Calculated properties

Formula, Space group, System, Functional, Remark, Result, experimental value
hcp Co, P63/mmc, "(0001) biaxial strain, ε = +1.2%", SevenNet-0 (machine-learned potential), -, mean atomic volume 11.0 Å^3/atom, unstrained Co (P63/mmc): volume 11.07 Å³/atom (diffraction)
YGa4AlN6, Cm, -, PBE, -, enthalpy of formation -0.72 eV atom⁻¹, -
cubic perovskite ZrPbO3, -, -, LDA, -, CBM effective mass 0.26 m_0, -
tetragonal strontium lead ruthenium oxide (SrPbRu2O6), I-42m, "(110) biaxial strain, ε = -0.5%", PBEsol, -, unit-cell parameter a 5.496 angstrom; cell length c 7.894 angstrom; D_calc 8.259 g cm⁻³; mean nearest-neighbour distance 2.083 angstrom; smallest first-neighbour distance of oxygen 1.972 angstrom; largest O–ligand distance in the first coordination shell 1.990 angstrom, -
Cd4Zn2SSe5, P3m1, -0.5% biaxial strain in the (0001) plane, PBEsol, -, calculated lowest direct bandgap 0.584 eV, -
plattnerite (PbO2), -, "ε_[110] = +0.8%, uniaxial", PBE, -, mean atomic volume 14.9 Å^3/atom, unstrained PbO2 (P42/mnm): volume 13.88 Å³/atom (diffraction)
orthorhombic ordered W0.5Mo0.5O3, Cmm2, -, PET-OMAD-S (machine-learned potential), without LO-TO splitting, ω_max(Γ) 1010 1/cm, -
cubic ordered Cd0.25Zn0.75Se, P-43m, -, PBEsol, -, elastic modulus C44 32.88 GPa, -
monoclinic zirconium molybdenum sulfide (ZrMoS4), P2/m, at 4 GPa, rev-vdW-DF2, -, electronic density of states near the Fermi level (within about 0.2 eV) 0.566 states/eV per atom, -
tetragonal barium zirconium indium nitride (Ba3Zr3In2N2), P-4m2, -, PET-MAD-S 1.6 (machine-learned potential), -, mean atomic volume 25.0 Å^3/atom, -
tetragonal strontium scandium niobium oxide (Sr2ScNbO6), P4/mmm, -, PBE0, -, calculated band gap E_g 2.65 eV, -
Pb2RuNbO6, I4/m, -, MACE-MPA-0 (machine-learned potential), -, enthalpy of formation -1.69 eV atom⁻¹, -
monoclinic magnesium cadmium zinc telluride (MgCdZn2Te4), Cm, "biaxially strained by +2.25% in the (001) plane, cell otherwise fixed", PBE+D3(BJ), -, calculated band gap E_g 1.27 eV, -
PbZnI4, P3m1, -, optB88-vdW+U, -, calculated band gap E_g 1.39 eV, -
rutile (TiO2), -, +3.6% shear deformation between [110] and [001], GFN1-xTB (tight binding), -, softest optical mode frequency at q = 0 (negative if unstable) -184.8 1/cm, -
cubic beryllium nickel oxide (BeNi2O4), Fd-3m, -, PBE+U, -, unit-cell parameter a 7.900 angstrom, -
cubic calcium chloride (CaCl2), Fm-3m, +1.12% shear deformation between [110] and [001], HSE06@PBE, -, calculated lowest direct bandgap 6.413 eV, "unstrained CaCl2 (Pnnm): band gap 10.5 eV (single crystal, XPS and quantum yield)"
Ge4S2SeTe, I-4m2, at 2 GPa, MACE-MPA-0 (machine-learned potential), -, mean atomic volume 21.9 Å^3/atom, -
tetragonal scandium niobium oxide (ScNbO4), P-4m2, at 12 GPa, PBE, -, mean atomic volume 10.2 Å^3/atom, -
orthorhombic Nb4TaCN4, Amm2, at 8 GPa, r2SCAN, -, largest N–ligand distance in the first coordination shell 2.254 angstrom; ΔV/V -2.331 %, -
rhombohedral VBGe2, R3m, -, PBE, -, enthalpy of formation 0.64 eV atom⁻¹, -
polar orthorhombic ZrO2, -, "(001) biaxial strain, ε = -0.5%", PBE, -, hole effective mass m_h* harmonically averaged over directions 1.905 m_0; strain-induced change in total energy 0.711 meV per atom; avg. in-plane stress (+ = tension) -1.965 GPa, -
tetragonal calcium strontium hafnium oxide (CaSrHf2O6), P4/mmm, -, MACE-MPA-0+D3(BJ) (machine-learned potential), -, mean atomic volume 13.8 Å^3/atom, -
tetragonal lithium zinc tin selenide (Li2ZnSnSe4), I-4, "(001) biaxial strain, ε = -1%", PBE, -, unit-cell parameter a 5.924 angstrom; cell length c 11.54 angstrom; D_calc 4.213 g cm⁻³; mean nearest-neighbour distance 2.512 angstrom; smallest first-neighbour distance of tin 2.572 angstrom; largest Sn–ligand distance in the first coordination shell 2.572 angstrom, "unstrained Li2ZnSnSe4 (monoclinic, Pc): density 4.362 g/cm³ (calculated from X-ray cell)"
orthorhombic lithium aluminum fluoride (LiAlF4), Cmmm, -, MS2, -, hole effective mass m_h* harmonically averaged over directions 3.295 m_0, -
rhombohedral CdPbSeTe, R3m, -, PBEsol, -, mean atomic volume 27.6 Å^3/atom, -
tetragonal Nb-Ni-Co compound NbNiCo2, P4/mmm, in the NbRhCo2 lattice, r2SCAN, -, electronic density of states near the Fermi level (within about 0.2 eV) 0.343 states/eV per atom; average v_F 3.523 10⁵ m/s; spin polarisation in the vicinity of the Fermi level -75.00 %; maximum local spin moment 0.775 μ_B, -
orthorhombic lutetium tantalum oxide (LuTaO4), Pnc2, -, HSEsol, -, calculated band gap E_g 5.27 eV, -
Ni4SiGe3, Pm, "-2.4% biaxial strain in the (100) plane, other dimensions held", LDA, -, electronic density of states near the Fermi level (within about 0.2 eV) 0.270 states/eV per atom; strain-induced change in total energy 17.34 meV per atom; avg. in-plane stress (+ = tension) -9.934 GPa, -
YLuO3, P3m1, +2.4% uniaxial strain along [0001], GW (G0W0@PBE), doubtful: the result may have an error that comes from the set-up or the analysis, calculated band gap E_g 4.40 eV, -
cubic LiI, -, -, PBE+D3(BJ), -, mean atomic volume 25.2 Å^3/atom, volume 27.00 Å³/atom (diffraction)
monoclinic tantalum niobium chromium carbide (Ta4NbCrC4), C2/m, -, PET-OMat-S (machine-learned potential), -, mean atomic volume 12.5 Å^3/atom, -